Formula  Space group  Functional  Remark  Highest-frequency Γ mode without LO–TO splitting [1/cm]  experiment
trigonal MoSiC₂  P3m1, no. 156  DFT (r2SCAN)  without LO-TO splitting  777  -
trigonal HgSiNBi  P3m1, no. 156  optB88-vdW  without LO-TO splitting  779  -
cubic AlAs  -  PET-OMat-S (machine-learned potential)  without LO-TO splitting  347  highest zone-centre phonon = 363 cm⁻¹ (zinc blende, Raman)
hexagonal SrAgAs  P6₃/mmc, no. 194  PBE+D3(BJ)  without LO-TO splitting  183  -